First-principles data

Crystal & Symmetry & System & Theory & Result & experimental value \\
\hline
Bi$_{2}$BaO$_{4}$ & R-3m & 2D sheet, 1 layer thick & r²SCAN+D3(BJ) & formation energy -1.73 eV/atom & - \\
stannite SnHgCu$_{2}$Se$_{4}$ & I-42m & - & optB88-vdW & cell volume per atom 26.2 Å³ per atom & volume = 24.25 Å³/atom (diffraction) \\